First-principles data

According to MACE-MPA-0 (machine-learned potential), CaMg3Ge8 in R-3m (remark: without LO-TO splitting) has a highest phonon wavenumber at q = 0 (without LO–TO splitting) of 220 cm-1. At the PBEsol level, BaGa2 in I41/amd (remark: without LO-TO splitting) shows a highest phonon wavenumber at q = 0 (without LO–TO splitting) of 176 cm-1. According to PET-OMat-S (machine-learned potential), Mg1 Se5 Sn4 in R-3m (+1% equibiaxial strain in (0001), other strain components zero) has a strain-induced change in total energy of 1.682 meV atom⁻¹ and a mean in-plane stress σ∥ (positive = tensile) of 0.992 GPa. At the r²SCAN level, Al2 Ga1 N3 in P6₃mc shows a calculated Eg of 3.75 eV. Measurements on Al2 Ga1 N3 (alloy, P63mc) find a band gap of 4.87 eV (film, optical transmittance and reflectance). According to r²SCAN, Hf6Nb2VIn3 in Cmmm (remark: doubtful) has an arithmetic mean of the Voigt and Reuss shear moduli of 48.86 GPa, a VRH Young's modulus of 128.6 GPa, a max. atomic spin moment ms of 2.264 μ_B, a Poisson's ratio νH in the Hill approximation of 0.316, a polycrystalline longitudinal elastic wave velocity vl of 4.047 km/s and a transverse acoustic velocity vT in polycrystalline form of 2.100 km/s. According to PBEsol, Mg2AuAlTe4 in I-42m has a bulk modulus B0 of 45 GPa. According to PET-OMAD-S (machine-learned potential), RbBeP in P63/mmc has a single-crystal elastic constant C44 of 22.28 GPa, a Poisson's ratio νH in the Hill approximation of 0.174, a polycrystalline longitudinal elastic wave velocity vl of 5.279 km/s, a transverse acoustic velocity vT in polycrystalline form of 3.317 km/s and a Debye temperature derived from elastic moduli of 389.7 K. According to PET-OMAD-S (machine-learned potential), Co2 N1 in Pnnm (+0.8% biaxial strain parallel to (001)) has a lowest zone-center optical phonon frequency (negative if imaginary) of 117.6 cm-1.